Computed values

- MnH2 (I4/mmm): optB88-vdW (remark: not the ground state) highest spin magnetic moment among all atomic sites 2.097 Bohr magnetons
- FeTlO3 (R-3), sheared by +2.25% between the [1-100] and [11-20] axes: HSE06 highest spin magnetic moment among all atomic sites 2.873 Bohr magnetons
- KMnVF6 (P312), -3% biaxial strain in the (0001) plane: r²SCAN highest spin magnetic moment among all atomic sites 4.596 Bohr magnetons, strain energy 8.429 meV per atom, average in-plane stress (tensile positive) -2.594 GPa
- RuYF6 (R-3m): r²SCAN (remark: doubtful) highest spin magnetic moment among all atomic sites 0.704 Bohr magnetons
- CsTiSe2 (C2/c), (100) plane strained biaxially by -2%: r²SCAN highest spin magnetic moment among all atomic sites 0.877 Bohr magnetons, strain energy 3.721 meV per atom, average in-plane stress (tensile positive) -0.761 GPa
- VPt2S6 (R-3), AFM stacking of FM (10-11) layers: r²SCAN highest spin magnetic moment among all atomic sites 1.178 Bohr magnetons
- Ba2CePuO6 (Fm-3m): PBEsol+SOC highest spin magnetic moment among all atomic sites 3.558 Bohr magnetons, largest magnitude of the atomic orbital moment μ_L 1.688 Bohr magnetons
- Ba2MnN3 (P-1): BEEF-vdW highest spin magnetic moment among all atomic sites 0.766 Bohr magnetons
- Sr2UNiO6 (Fm-3m): EV93 highest spin magnetic moment among all atomic sites 1.494 Bohr magnetons
- K2NiCoH6 (P-3m1): N12-SX highest spin magnetic moment among all atomic sites 0.955 Bohr magnetons
- MgMnBr6 (P312): TASK highest spin magnetic moment among all atomic sites 3.531 Bohr magnetons
- MnHgF2 (C2/m): r²SCAN highest spin magnetic moment among all atomic sites 4.611 Bohr magnetons
- ScCo2Sn (P4/mmm), ordered, space group P4/mmm, 33% unlike pairs: PBEsol (remark: doubtful: the k-mesh, or the interpolation on it, may be too coarse) highest spin magnetic moment among all atomic sites 0.520 Bohr magnetons; vs lab value: ScCo2Sn (Fm-3m): ordered moment 0.55 μB (for Co, magnetization at 5 K)
- Sr2UCu2S5 (C2/m): r²SCAN highest spin magnetic moment among all atomic sites 2.083 Bohr magnetons
- Sr2ReCdO6 (Fm-3m): r²SCAN+D3(BJ) highest spin magnetic moment among all atomic sites 0.454 Bohr magnetons
- LaMnSbO6 (P312): HISS highest spin magnetic moment among all atomic sites 2.804 Bohr magnetons
- ZrVF6 (I4/mmm): r²SCAN highest spin magnetic moment among all atomic sites 2.650 Bohr magnetons
- Cr3As2O8 (P-1), on the lattice of Cu3As2O8: r²SCAN+rVV10 highest spin magnetic moment among all atomic sites 3.237 Bohr magnetons
- NpBr4 (I4_1/amd): optB86b-vdW+U+SOC highest spin magnetic moment among all atomic sites 2.255 Bohr magnetons, largest magnitude of the atomic orbital moment μ_L 0.118 Bohr magnetons
- rhodochrosite (MnCO3) (R-3c), +1% axial strain in the [0001] direction: PBEsol highest spin magnetic moment among all atomic sites 4.452 Bohr magnetons, strain energy 0.358 meV per atom, uniaxial stress σ (positive in tension) 0.924 GPa; vs lab value: unstrained MnCO3 (calcite, R-3c): ordered moment 5 μB (for Mn)
- MgFeSn (P4/nmm), up-up-down-down magnetic structure: WC highest spin magnetic moment among all atomic sites 2.145 Bohr magnetons
- defect chalcopyrite MnGa2Se4: LDA highest spin magnetic moment among all atomic sites 4.241 Bohr magnetons; vs lab value: ordered moment 4.8 μB (for Mn, neutron powder diffraction at 4.2 and 3 K)
- FeCoC (P2/m), up-up-down-down magnetic structure: LDA highest spin magnetic moment among all atomic sites 0.860 Bohr magnetons, energy difference E − E(ferromagnetic start) 24.55 meV per Fe atom
- VMoS2Te2 (R3m), at the lattice parameters of WMoS2Te2: HSE06+D3(BJ) highest spin magnetic moment among all atomic sites 1.217 Bohr magnetons